MgSc2S4 thiospinel
functional: r²SCAN, Reuss's bound at 300 K
bulk modulus (Reuss bound) at room temperature calculated with r²SCAN: 73.6 GPa

GdAlO3 perovskite
functional: r²SCAN, Reuss's bound at 300 K
bulk modulus (Reuss bound) at room temperature calculated with r²SCAN: 194.3 GPa
experimental value: bulk modulus = 191 GPa (orthorhombic perovskite, single crystal, single-crystal XRD)

NiZn2 in Cmcm
functional: r²SCAN, Reuss's bound at 300 K
bulk modulus (Reuss bound) at room temperature calculated with r²SCAN: 134.9 GPa

TaBO4 in I41/amd
functional: r²SCAN, Reuss's bound at 300 K
bulk modulus (Reuss bound) at room temperature calculated with r²SCAN: 285.4 GPa

MnGeO4 in P2/c
functional: r²SCAN, Reuss's bound at 300 K
bulk modulus (Reuss bound) at room temperature calculated with r²SCAN: 238.1 GPa

Cu2Ag6Zn3Si2 in P-43m
functional: r²SCAN, Reuss's bound at 300 K
bulk modulus (Reuss bound) at room temperature calculated with r²SCAN: 98.8 GPa

PtHfO4 in P2/c
functional: r²SCAN, Reuss's bound at 300 K
bulk modulus (Reuss bound) at room temperature calculated with r²SCAN: 213.0 GPa

Li6BeO4 in P63mc
functional: r²SCAN, Reuss's bound at 300 K
bulk modulus (Reuss bound) at room temperature calculated with r²SCAN: 88.0 GPa

Hf3TiNi2 in Fd-3m
functional: r²SCAN, Reuss's bound at 300 K
bulk modulus (Reuss bound) at room temperature calculated with r²SCAN: 132.1 GPa

ZrCu in P4/nmm
functional: r²SCAN, Reuss's bound at 300 K
bulk modulus (Reuss bound) at room temperature calculated with r²SCAN: 117.4 GPa
experimental value: ZrCu (amorphous): bulk modulus = 121.5 GPa (ultrasonic velocity)

MgAl2O4 in R-3
functional: r²SCAN, Reuss's bound at 300 K
bulk modulus (Reuss bound) at room temperature calculated with r²SCAN: 136.4 GPa
experimental value: MgAl2O4 (spinel, Fd-3m): bulk modulus = 195 GPa (298 K)

CdAl2S4 in Cmcm
functional: r²SCAN, Reuss's bound at 300 K
bulk modulus (Reuss bound) at room temperature calculated with r²SCAN: 27.6 GPa
experimental value: CdAl2S4 (I-4): bulk modulus = 44.6 GPa (powder, high-pressure X-ray diffraction)

Si
functional: r²SCAN, Reuss's bound at 300 K
bulk modulus (Reuss bound) at room temperature calculated with r²SCAN: 95.1 GPa
experimental value: bulk modulus = 97.9 GPa (diamond, isothermal)

LaNbO4 in P2/c
functional: r²SCAN, Reuss's bound at 300 K
bulk modulus (Reuss bound) at room temperature calculated with r²SCAN: 133.6 GPa
experimental value: LaNbO4 (C2/c): bulk modulus = 111 GPa (high-pressure study to 3.3 GPa)

MgMnNi4Ge2 in Fd-3m
functional: r²SCAN, Reuss's bound at 300 K
bulk modulus (Reuss bound) at room temperature calculated with r²SCAN: 142.1 GPa

C40 TiSi2
functional: r²SCAN, Reuss's bound at 300 K
bulk modulus (Reuss bound) at room temperature calculated with r²SCAN: 143.8 GPa
experimental value: TiSi2 (Fddd): bulk modulus = 148.9 GPa (single crystal, Hill average of Nakamura's measured elastic constants)